HgZnSeTe [P2, no. 3], -3% biaxial strain in the (001) plane
functional: PBEsol
maximum first-shell Zn–neighbour separation r_max: 2.773 Å
strain component in the direction normal to (001): 2.903 %

Au2ZnSnTe4 [I-42m, no. 121]
functional: PBEsol
density of states at the Fermi level: 0.204 states/eV per atom

Ruddlesden-Popper Ba3Zr2S7 [I4/mmm, no. 139]
functional: PBEsol
cell parameter a: 4.964 Å
cell parameter along the c axis: 25.46 Å
density: 4.335 g/cm³
average nearest-neighbor distance ⟨d_NN⟩: 2.675 Å
experiment: a = 4.998, c = 25.502 Å (295 K, diffraction)

SnSb2Te4, sheet
functional: PBEsol
ionisation energy: 4.86 eV

monoclinic Li2CO3, -2.25% biaxial strain in the (100) plane
functional: GLLB-SC
computed direct band gap: 8.726 eV
experiment: unstrained Li2CO3 (C2/c): optical gap 7.5 eV (roughly, between 7.1 and 7.6 eV by the onset's assumed shape, at 295 K, by reflection electron energy loss spectroscopy)

TiO2 [Pnma, no. 62], -3% biaxial strain in the (001) plane
functional: PBEsol
computed direct band gap: 3.088 eV
experiment: unstrained TiO2 (anatase, I41/amd): smallest direct gap 3.5 eV

Al3B5N8 [Cm], +2% uniaxial strain along [100], other dimensions held
functional: PBEsol
remark: doubtful
hole eff. mass (directional harmonic avg.): 0.760 mₑ

alpha-Bi2SeO5 [Aem2], +0.5% uniaxial strain along [001]
functional: PBE+D3(BJ)
maximum first-shell Se–neighbour separation r_max: 1.754 Å
average transverse strain: -0.157 %

ordered W0.5Mo0.5Se2, ultrathin sheet, -0.75% uniaxial strain in its plane, at right angles to a shortest lattice vector
functional: GFN1-xTB (tight binding)
min. optical phonon freq. at Γ (imag. as negative): 88.42 cm-1

MgCdSn2P4 [I-4, no. 82], +3% biaxial strain in the (001) plane
functional: PBEsol
computed direct band gap: 0.640 eV

HfWSiPd [Pmmm, no. 47], at 5 GPa
functional: SevenNet-l3i5 (machine-learned potential)
remark: doubtful: it relaxed to a cell whose proportions differ from the given one's by over 8%; without LO-TO splitting
ω_max(Γ): 269 cm-1

Sn3GeSi2N8 [Pm, no. 6]
functional: PBE
shortest Si–neighbor distance in the first coordination shell: 1.742 Å
maximum first-shell Si–neighbour separation r_max: 1.844 Å

ordered ZrS1.5Se0.5, ultrathin sheet
functional: PBEsol
hole eff. mass (directional harmonic avg.): 0.208 mₑ

Zr2VCN2 [P-3m1, no. 164]
functional: vdW-DF
remark: doubtful: it includes the strain energy of another functional's geometry
formation energy from the elements: -1.36 eV atom⁻¹

ordered As2Se1.5S1.5, ultrathin sheet, +1% uniaxial strain along a shortest lattice vector
functional: PBE0@PBE
computed direct band gap: 3.484 eV

PbGa [R-3m, no. 166]
functional: PBE
atomic volume: 26.5 Å³ per atom

Mg4HfTiO8 [P2221]
functional: r2SCAN
cell parameter a: 6.042 Å
lattice parameter b: 6.072 Å
cell parameter along the c axis: 8.500 Å
density: 4.809 g/cm³
average nearest-neighbor distance ⟨d_NN⟩: 1.975 Å
shortest Hf–neighbor distance in the first coordination shell: 2.020 Å

CdZnTe2 [P3m1], +1% biaxial strain in the (0001) plane
functional: r2SCAN
atomic volume: 32.0 Å³ per atom

3C-SiC [F-43m, no. 216], -0.5% uniaxial strain along [001]
functional: vdW-DF-cx
hole eff. mass (directional harmonic avg.): 0.502 mₑ
elastic strain energy: 0.263 meV atom⁻¹
axial stress under uniaxial loading (tensile positive): -1.600 GPa
experiment: unstrained SiC (3C, F-43m): hole mass 0.45 m_e

La2RuGaO6 [I4/m, no. 87]
functional: PBEsol
electronic density of states near the Fermi level (within about 0.2 eV): 0.464 states/eV per atom
spin polarization P close to the Fermi level: -92.56 %
largest local magnetic moment (spin contribution): 0.720 Bohr magnetons

Sc2InN3 [P-3m1, no. 164], +2% biaxial strain in the (10-10) plane
functional: PBEsol
remark: without LO-TO splitting
ω_max(Γ): 611 cm-1

ordered InSe0.75S0.25 [Cm, no. 8]
functional: HSE06@PBE
computed band gap E_g: 1.00 eV

Ag2Cu3InSn2 [Pm, no. 6]
functional: PBE
atomic volume: 18.7 Å³ per atom

Zr3VC4 [Pm-3m, no. 221]
functional: PBEsol
Hill-averaged Poisson ratio: 0.212
longitudinal sound velocity v_l (polycrystalline): 8.531 km/s
shear sound speed (polycrystalline): 5.156 km/s
elastic Debye temperature θ_D: 745.5 K